Calculated properties

Crystal	Space group	System	Method	Remark	Volume [Å³/atom]	experiment
Bi2CN2O2	P-3m1	-1.2% biaxial strain in the (10-10) plane	r²SCAN	-	15.5	-
Co2NiCu5	C2/m, monoclinic	-	PET-OMat-S (machine-learned potential)	-	11.5	-
AlB5N3P3	Cm	-	PBEsol	-	9.3	-
InB3N2As2	Pmm2	-	PET-MAD-S 1.6+D3(BJ) (machine-learned potential)	-	15.3	-
PbSnSeTe	P4mm, tetragonal	+3% uniaxial strain parallel to [001]	PET-MAD-S 1.6 (machine-learned potential)	-	32.3	-
YPtP	P-6m2, hexagonal	-	vdW-DF3-opt1	-	18.7	-
Ti5Ni3Pd3Al	Imm2	at 3 GPa	PET-OMat-S (machine-learned potential)	-	14.1	-
ZrWMo2S8	P-6m2, hexagonal	-	GFN1-xTB (tight binding)	doubtful: it relaxed to a cell whose proportions differ from the given one's by over 8%	18.4	-
Pt7Pb	Fm-3m, cubic	-	EAM (force field)	-	16.6	-
Zr2Pd2InP	I-42d, tetragonal	biaxially strained by +0.75% in the (100) plane	PBEsol	-	19.5	-
Ba2IrNiZn6	R-3m, rhombohedral	-	PBEsol	-	20.9	-
Ru3Ir	Pmm2, orthorhombic	-	r²SCAN	-	13.7	-
cesium tetrafluoroarsenate(III)	C2, monoclinic	-	LDA	doubtful: it relaxed to a cell whose proportions differ from the given one's by over 8%	18.8	CsAsF4 (P21): volume = 21.10 Å³/atom (diffraction)
MgCd2Sc6Pb3	C2/m, monoclinic	-	r²SCAN+SOC	-	22.7	-
Ti6C5Se	C2/m, monoclinic	-	SevenNet-0 (machine-learned potential)	-	11.2	-
TaPt6Sn	P4/mmm, tetragonal	-	PET-OMat-S (machine-learned potential)	-	16.4	-